| compound | space group | case | method | remark | calculated energy band gap [eV] | observed |
|---|---|---|---|---|---|---|
| SrSeO₄ | I4₁/a | ε_biax = -2.25% in the (001) plane, all other strains zero | B1WC | - | 5.67 | - |
| SrSiF₆ | Fm3̄m | - | DFT-PBEsol | - | 7.21 | - |
| MoVZr₂ | Fm3̄m | - | DFT (r2SCAN) | not the ground state | 0.00 | - |
| monoclinic ZrO₂ | P2₁/c | - | DFT (LDA) | - | 3.54 | band gap = 5.5 eV |